Fe2Co3Sb (P-3m1) (double counting: fixed, bands: pbesol, kelvin: 600) was studied in PBEsol+DMFT at 600 K with a fixed double counting, paramagnetic, where its DMFT gap in the paramagnetic phase equals 0.0 eV, its largest long-lived local moment along one axis in paramagnetic DMFT equals 2.62 Bohr magnetons and its maximum instantaneous local moment along a single axis (DMFT) equals 2.80 Bohr magnetons. The (20-21) surface of V3W2B4C3 (P-6m2) was studied in DFT (r2SCAN), where its E_surf equals 3.5 J/m2. When Ca2MnO4 (I41/acd) is measured, the ordered moment is 2.6 μB (for Mn, 1.5 K, neutron powder diffraction). Within r2SCAN+U, Ruddlesden-Popper dicalcium manganate (No. 142) is found to have a maximum local magnetic moment of 2.50 Bohr magnetons, a magnetization of 0.00 T and a min(E_non-FM) − EFM of -34 meV per magnetic atom. Within DFT (r2SCAN), ZrFe3Si2 (P6/mmm) is found to have a calculated VBM–CBM gap of 0.0 eV. Ni₂Zn₂H (No. 64) was studied in DFT (r2SCAN), where its volume per atom equals 10 A^3/atom. Within DFT (r2SCAN), a HfRu₃(111) slab (No. 221) is found to have an E_surf of 2.2 J/m2. LuNiO₂ (No. 12) was studied in r2SCAN+U, where its bulk modulus equals 134 GPa. Ba₂Ag₄O₃ (No. 71) was studied in DFT (r2SCAN), where its volumetric mass density equals 7.64 g/cm^3, its energy relative to competing phases equals 30 meV/atom, its E_coh equals 4.01 eV per atom and its electronic density of states at the Fermi level N(EF) equals 0.17 per eV per atom. Within DFT (r2SCAN), a Rb₃LiGe₂Si₂(011) slab (No. 62) (remark: perhaps lowered by a distortion) is found to have an E_surf of 0.3 J/m2. Within r2SCAN+U, MnV₂O₅ (No. 15) is found to have a volume per atom of 12 A^3/atom. Co₃Al₂B₂ (No. 65) was studied in DFT (r2SCAN), where its spin-spiral energy gain over the lowest collinear state equals 0.0 meV per magnetic atom, its angular deviation δθ from collinearity for the nearest twisted spin pair in the magnetic spiral equals 0.00 deg and its spin rotation per unit length along the spiral propagation direction equals 0 ° per nm. HfTa₂W₄ (No. 146) was studied in DFT (r2SCAN), where its magnetization M equals 0.0 μB per atom. Within DFT (r2SCAN), Zn3Ta2O8 (C2/c) is found to have a modulus of rigidity (G) of 46 GPa and an E of 123 GPa. CsAgFeCrV₂O₉ (No. 11) was studied in hybrid DFT (HSE06), where its calculated minimum direct band gap equals 2.98 eV. Within r2SCAN+U, NiFe₂F₈ (No. 5) is found to have a formation energy per atom of -2.5 eV per atom. FeCo₂Pd₂Pt (No. 65) was studied in DFT (r2SCAN), where its maximum local magnetic moment equals 3.35 Bohr magnetons, its magnetization equals 1.20 T, its abs((N_↑ − N_↓)/(N_↑ + N_↓)) at EF equals 54 % and its min(E_non-FM) − EFM equals 54 meV per magnetic atom. CoFeSe3 (C2/m) was studied in r2SCAN+rVV10, where its formation energy per atom equals -0.3 eV per atom. PrCoGa₂ (No. 65) was studied in DFT (r2SCAN), where its modulus of rigidity (G) equals 47 GPa and its E equals 120 GPa. Within r2SCAN+U, Ni₂In₂O₅ (No. 2) is found to have a volumetric mass density of 7.00 g/cm^3. Ta₅NbC₄ (No. 12) (start: r²SCAN) was studied in G₀W₀@r2SCAN, where its G0W0 quasiparticle weight at the Fermi level (r2SCAN starting point) equals 0.74, its Fermi-level band narrowing in r2SCAN-based single-shot GW equals 0.00 % and its occupied band width W_occ (G0W0 starting from r²SCAN) equals 7.86 eV. Within r2SCAN+U+rVV10, Fe3SbO6 (P-3) is found to have a bulk modulus of 33 GPa. HfInGa2 (I4/mmm) was studied in DFT (r2SCAN), where its volume per atom equals 19 A^3/atom. AgZrNSe (Pmn21) was studied in hybrid DFT (HSE06), where its calculated VBM–CBM gap equals 1.8 eV. Hf₅Fe₂Cu (No. 99) was studied in DFT (r2SCAN), where its magnetization M equals 0.0 μB per atom.